Computed values

Task: estimate the SevenNet-0 (machine-learned potential) result for Ca2Nb2O7 [Cmc21].
Answer: E_form -2.9 eV/atom
When Ca2Nb2O7 (P21) is measured, the formation enthalpy is -3346 kJ/mol (298.15 K).